Calculated properties

[HSE06 hybrid DFT] GaAlSe2 in R3m: calculated Eg^dir = 2.22 eV
[HSE06 hybrid DFT] SrLaON in P4/mmm: calculated Eg^dir = 1.33 eV, density = 5.97 g/cm³, energy above the convex hull of competing phases = 44 meV per atom
[HSE06 hybrid DFT] In2(C2O4)(SeO3)2·4H2O in P-1: calculated Eg^dir = 5.32 eV
[HSE06 hybrid DFT] KN3 in P2/m: calculated Eg^dir = 5.02 eV
[HSE06 hybrid DFT] K2S in Fm-3m: calculated Eg^dir = 3.57 eV
[HSE06 hybrid DFT] alpha-Cs3Sb2Cl9 in P-3m1: calculated Eg^dir = 3.00 eV [experiment: Cs3Sb2Cl9 (orthorhombic beta phase, Pnma): optical gap = 2.98 eV (UV-vis diffuse reflectance)]
[HSE06 hybrid DFT] CuSi2P3 in Imm2: calculated Eg^dir = 0.29 eV, density = 3.28 g/cm³, energy above the convex hull of competing phases = 6 meV per atom
[HSE06 hybrid DFT] Rb2Te2 in Pbam: calculated Eg^dir = 1.74 eV
[HSE06 hybrid DFT] LiSrAlP2 in P3m1: calculated Eg^dir = 1.61 eV
[HSE06 hybrid DFT] SrSiN2 in P21/c: calculated Eg^dir = 4.20 eV [experiment: band gap = 4.2 eV (powder, diffuse reflectance)]
[HSE06 hybrid DFT] Ag3CuBr4 in P-43m: calculated Eg^dir = 2.11 eV
[r²SCAN+rVV10] Tl2Se3(PF6)2 in P-1: calculated Eg^dir = 1.68 eV
[HSE06 hybrid DFT] TlSbAs4S2 in Pc: calculated Eg^dir = 1.32 eV
[HSE06 hybrid DFT] Cs2KSc3Hf2S10 in Cm: calculated Eg^dir = 3.05 eV
[r2SCAN meta-GGA] cesium hydrosulfide in P4/nmm: calculated Eg^dir = 3.45 eV
[HSE06 hybrid DFT] Rb3PO2S2 in Pnma: calculated Eg^dir = 4.66 eV
[HSE06 hybrid DFT] KSbBr4 in P2/c: calculated Eg^dir = 3.72 eV
[r2SCAN meta-GGA] Rb2NbSbO6 in P21/m: calculated Eg^dir = 3.52 eV
[HSE06 hybrid DFT] Ag2CaGeS4 in I222: calculated Eg^dir = 1.58 eV
[HSE06 hybrid DFT] SmBiV2O8 in I-4 (remark: 4f levels left out): calculated Eg^dir = 3.91 eV
[HSE06 hybrid DFT] Na4Mg4Bi3Sb in Pmc21: calculated Eg^dir = 0.73 eV
[HSE06 hybrid DFT] LiDyTi2O6 in Pmn21 (remark: 4f levels left out): calculated Eg^dir = 4.63 eV
[HSE06 hybrid DFT] LiScCl4 in P2/m: calculated Eg^dir = 4.52 eV
[HSE06 hybrid DFT] NaAgSe in Pnma: calculated Eg^dir = 0.83 eV
[HSE06 hybrid DFT] SnSiO3 in R-3: calculated Eg^dir = 4.36 eV, density = 4.33 g/cm³
[HSE06 hybrid DFT] calcium dihydrogen arsenate in P-1: calculated Eg^dir = 6.15 eV
[r2SCAN meta-GGA] tuite (tricalcium phosphate): calculated Eg^dir = 6.30 eV
[r²SCAN+rVV10] yttrium oxybromide in P4/nmm: calculated Eg^dir = 4.90 eV
[r²SCAN+rVV10] RbMgPS4 in I222: calculated Eg^dir = 3.17 eV
[HSE06 hybrid DFT] CuScSeS in P3m1: calculated Eg^dir = 2.49 eV
[HSE06 hybrid DFT] LiMgAlH6 in P321: calculated Eg^dir = 4.76 eV
[HSE06 hybrid DFT] InAlP2S8 in P222: calculated Eg^dir = 3.58 eV